* Sc₂Co₃Ir₃B₄ (space group No. 191), (2,2) superlattice: r2SCAN meta-GGA density of electronic states g(E) within roughly 0.4 eV on either side of the Fermi level 0.449 states/eV per atom
* Ti₄Ag (space group No. 139): GGA-PBEsol mean atomic volume 16.6 Å^3/atom
* ZrSeHI, two-dimensional crystal, two monolayers stacked with a 180° twist, selenium above iodine: vdW-DF-cx (remark: doubtful: the gap is so narrow that the bands may be crossed or inverted) computed VBM–CBM gap 0.14 eV
* 1T-MnSe2 (space group P-3m1): r2SCAN meta-GGA density of electronic states g(E) within roughly 0.4 eV on either side of the Fermi level 0.266 states/eV per atom, degree of spin polarisation around EF 75.29 %, maximum spin magnetic moment on a single atom 3.351 Bohr magnetons [observed: MnSe2 (pyrite, Pa-3): ordered moment = 5 μB (for Mn)]
* CoNiAlSi₂ (space group No. 10), (1,1) superlattice: HSEsol computed VBM–CBM gap 0.00 eV
* Mn₂Ga₂Se₅, two-dimensional crystal: PBEsol+SOC (remark: not the ground state) work function φ 4.09 eV
* NbMoN (space group No. 129): GGA-PBEsol ΔHf -0.93 eV atom⁻¹
* PbZnSe₂, two-dimensional crystal: HSE06 hybrid DFT (remark: doubtful) IP 3.34 eV
* MgHfZrIn (space group No. 51), (1,1) superlattice: HSE06 hybrid DFT ΔHf -0.15 eV atom⁻¹
* CuInSeS (space group No. 25), (1,1) superlattice: B1WC computed VBM–CBM gap 0.84 eV [observed: CuInSeS (alloy, I-42d): band gap = 1.2 eV]
* Am₂O₂BrCl (space group No. 11), (2,2) superlattice: GGA-PBEsol mean atomic volume 18.1 Å^3/atom
* Be₈CoIrAl₂ (space group No. 115), (1,1) superlattice: LMBJ (remark: doubtful) me* 0.22 m_e